BaCuSO (Pmmm), -1.5% uniaxial strain along [001]
functional: HSE03+SOC
V/N: 20.1 Å^3/atom

In5GaN5As (Cm, No. 8), biaxially strained by +2% in the (001) plane
functional: DFT-r2SCAN
V/N: 16.9 Å^3/atom

In3BiO7 (Cmcm, No. 63)
functional: SevenNet-0 (machine-learned potential)
V/N: 13.4 Å^3/atom

In4AlN4Sb (R3m, No. 160)
functional: DFT-PBEsol
V/N: 17.1 Å^3/atom

PtAg3Cu4 (Pmm2, No. 25)
functional: PET-OMat-S (machine-learned potential)
V/N: 14.5 Å^3/atom

Mg3Sc2Co2 (C2/m, No. 12)
functional: DFT-r2SCAN
V/N: 18.4 Å^3/atom

platinum monosulfide (P63mc, No. 186)
functional: DFT (LDA)
V/N: 17.8 Å^3/atom
measured: PtS (P42/mmc): volume = 18.36 Å³/atom (diffraction)

ZrIr2Pd (P4/mmm, No. 123)
functional: PET-OMAD-S (machine-learned potential)
V/N: 15.3 Å^3/atom